## TiN4O12 (space group P2_1/c)
r2SCAN+rVV10 results
average volume per atom: 12 Å3/atom
experiment: volume = 13.18 Å³/atom (diffraction)

## Bi15Sc16TcO48 (space group P1)
r2SCAN results
magnetic moment: 0.1 μB/atom

## La2SrO4 (space group Pnma), (001) surface plane
the study of adsorption in HSE06+D4 (starting from r2SCAN's structures) results
energy change on fluorine adsorption using the HSE06 hybrid functional with Grimme's D4 dispersion: 0.654 eV

## Hf15CaSi16 (space group Cm)
PBEsol results
E_f: -0.8 eV per atom

## AsS2 (space group P2_1), C_S
r2SCAN+rVV10, against HSE06's band edges results
donor ionisation energy (E_C − E_D): 1.79 eV
acceptor level position above E_v: 1.66 eV
deepest defect level measured from the nearest band edge: 0.40 eV

## realgar (As4S4), H_i
the study of a defect (r2SCAN+rVV10, against HSE06's band edges) results
defect formation energy E_f (E_F at midgap, most favorable chemical potentials): 1.33 eV

## YAlC (space group Cmcm)
r2SCAN results
particle elongation (Gibbs–Wulff construction): 1.06
flatness of the equilibrium crystal shape: 1.062
percentage of total facet area from the dominant form in the equilibrium morphology: 47 %
weighted surface energy of the Wulff shape: 1.39 J m-2
ΔE_f (5 nm particle): -0.317 eV per atom
sphericity of the Wulff shape: 0.88

## TiTe5 (space group Cmcm), (010) surface plane
r2SCAN+rVV10 results
γ_surf: 0.1 J m-2

## BiSeBr (space group Pnma)
r2SCAN+rVV10 results
E_f: -0.6 eV per atom

## Ga2BaO4 (space group P6_322)
r2SCAN+rVV10 results
E_f: -2.5 eV per atom

## LiNd2Ni11Ge8 (space group Amm2), no spin
r2SCAN results
calculated density: 8.26 g/cm3
electronic density of states at the Fermi level N(E_F): 0.575 per eV per atom

## YBO3 (space group Cmcm)
HSE06 results
calculated smallest direct gap: 7.15 eV
calculated band gap with SOC: 7.11 eV

## Er2O2Se (space group P-3m1)
r2SCAN results
average volume per atom: 17 Å3/atom
experiment: volume = 16.79 Å³/atom (diffraction)

## Heusler ScPd2In (space group Fm-3m), (111) surface
r2SCAN results
γ_surf: 1.5 J m-2

## Ag9Mg3La2 (space group C222)
r2SCAN results
calculated density: 7.62 g/cm3
E_hull (compound itself excluded from the hull): -6 meV atom⁻¹
cohesive energy: 3.03 eV per atom
electronic density of states at the Fermi level N(E_F): 0.45 per eV per atom

## TiSi29N40 (space group Pm)
r2SCAN results
bulk modulus K: 250 GPa